RbPSe6 (Pca21): calculated and measured properties

Volume. Calculations give 30.58 Å³/atom with r2SCAN, 28.82 Å³/atom with r²SCAN+rVV10, 27.82 Å³/atom with vdW-DF-cx, 28.14 Å³/atom with PBEsol, 28.93 Å³/atom with r²SCAN+D3, 31.74 Å³/atom with PBE0, 27.94 Å³/atom with vdW-DF3-opt2, 29.87 Å³/atom with r²SCAN+D4, 32.68 Å³/atom with BEEF-vdW, 32.22 Å³/atom with PBE, 31.78 Å³/atom with HSE06, 26.17 Å³/atom with LDA, 28.99 Å³/atom with optB88-vdW and 30.86 Å³/atom with AM05. Measurements give 28.92 Å³/atom (293 K, diffraction).